Mg7Bi in P-3m1 | r2SCAN | ΔHf: 0.04 eV per atom
IrGa3 in Pnma | PBE | ΔHf: -0.36 eV per atom; vs expt.: IrGa3 (P42/mnm): formation enthalpy = -165 kJ/mol (298 K, direct synthesis calorimetry)